First-principles data

Nb₂AsP in #7, [010] axis strained by +1.5%, remaining dimensions unchanged by GGA-PBE → energy relative to the unstrained cell 4.247 meV/atom, uniaxial stress, positive in tension 5.541 GPa
WMo₃Te₈ in #44, 1.5 GPa by optB88-vdW (remark: doubtful) → mean electron effective mass 0.54 m_e
GeTi₂VO₈ in #35 by revPBE → largest spin moment on one atom 0.884 μB
TiNbMo₂N₄ in #8, 1.5 GPa by MACE-MPA-0 (machine-learned potential) → volume 10.4 Å³/atom
HfMo2ReS8 in P3m1, -4.5% uniaxial strain along [0001] by PBE+D3(BJ) → lattice constant a 3.266 Å, lattice constant c 22.71 Å, density 6.437 g/cm³, mean distance to the nearest neighbour 2.428 Å, shortest distance from S to its first shell of neighbours 2.382 Å, longest distance from S to its first shell of neighbours 2.499 Å
bcc As by r²SCAN → volume 18.7 Å³/atom; vs experiment: As (R-3m): volume 21.53 Å³/atom (diffraction)
CeZrNi₄ in #216, [111] axis strained by +3%, remaining dimensions unchanged by LAK → density of states within about 0.2 eV of the Fermi level 1.333 states/eV per atom
KLiNb2O6 in R32 by GGA-PBE → hole mass (harmonic mean over directions) 2.475 m_e
InAlGa2S6 in Cm, +1.5% uniaxial strain along [010], other dimensions held by HSE06@PBE → calculated band gap 2.40 eV
Cu₂WS₄, atomically thin sheet, uniaxial strain of +1% in the sheet plane, transverse to the shortest primitive vector by HSE06 → calculated band gap 2.56 eV
cubic Laves phase TiCo₂ by GGA-PBE → density of states within about 0.2 eV of the Fermi level 1.392 states/eV per atom, largest spin moment on one atom 0.683 μB
Cd3ZnSe4 in Cm, -2% biaxial strain in the (010) plane by GGA-PBEsol → mean electron effective mass 0.07 m_e
Zr₂MoWFe₈ in #156 by GGA-PBEsol (remark: doubtful) → formation energy -0.13 eV/atom
SnSiO₄ in #65, (001)-plane biaxial strain: -3%, cell clamped out of plane by GGA-PBEsol → lowest optical phonon at the zone centre (negative if imaginary) 81.42 cm⁻¹, mean electronic relative permittivity 3.883
W3MoS2Se6 in Pm by LDA (remark: doubtful: it includes the strain energy of another functional's geometry) → formation energy -0.73 eV/atom
YAg₅ in #191 by GGA-PBEsol → volume 19.6 Å³/atom
Mo₂S₃Se, atomically thin sheet, strained -2.4% along both in-plane axes by HSE06@PBE (remark: doubtful) → electron affinity 3.79 eV
CdPSe₃, atomically thin sheet by LDA → ionization energy 5.78 eV
CrHf₄NbN₆ in #164, uniaxially strained by +2.4% along [0001] by GGA-PBEsol → volume 10.8 Å³/atom
PbGeCSe in #156, lattice fixed to that of PbSnCSe by LDA (remark: doubtful) → density of states within about 0.2 eV of the Fermi level 0.198 states/eV per atom
InAl₂P₂As in #156, shear strain of +1.12% between the [11̄00] and [112̄0] directions by GGA-PBE → mean distance to the nearest neighbour 2.448 Å, shortest distance from In to its first shell of neighbours 2.574 Å, longest distance from In to its first shell of neighbours 2.577 Å
NaLiGe₄O₆ in #164 by revPBE → calculated band gap 0.00 eV
GaN in #194, starting from the NiAs-type structure by PET-OMAD-S (machine-learned potential) → volume 9.6 Å³/atom; vs experiment: GaN (P63mc): volume 11.52 Å³/atom (diffraction)
Zn₅S₄Se in #119, under biaxial strain of -1.2% in the (001) plane by optB88-vdW → volume 20.9 Å³/atom
trigonal Te by PET-MAD-S 1.6+D3(BJ) (machine-learned potential) → elastic constant C44 27.72 GPa, Poisson's ratio (Hill average) 0.310; vs experiment: C44 30.9 GPa (at room temperature, on a single crystal), Poisson's ratio 0.33 (hexagonal)
Ba₂ZrTiO₆ in #225, uniaxially strained by -3.6% along [001] by HSE06 → calculated smallest direct gap 3.843 eV
β′-AgZn in Pm-3m, -2.25% biaxial strain in the (001) plane, other dimensions held by GGA-PBE (remark: doubtful) → energy relative to the unstrained cell 10.42 meV/atom
CrN in I4/mmm by MACE-MPA-0 (machine-learned potential) → bulk modulus 146 GPa; vs experiment: CrN (Pnma): bulk modulus 243 GPa (zero-pressure modulus from compression)
CoPO₄ in #152 by GGA-PBE → density 2.941 g/cm³, mean distance to the nearest neighbour 1.601 Å, lattice constant a 5.159 Å, lattice constant c 11.31 Å, mean distance from the Co site to its 4 nearest neighbours 1.862 Å
orthorhombic perovskite BaTiO₃ by GGA-PBEsol → formation energy -3.22 eV/atom; vs experiment: BaTiO3 (tetragonal, P4mm): formation enthalpy -1641 kJ/mol, or -3.402 eV/atom
Fe₂CoPt in #47 by GGA-PBEsol → formation energy -0.06 eV/atom
BaCaTi₂O₆ in #123, (110)-plane biaxial strain: -2.4%, cell clamped out of plane by SevenNet-l3i5+D3(BJ) (machine-learned potential) → energy relative to the unstrained cell 19.63 meV/atom, mean in-plane stress, positive in tension -11.53 GPa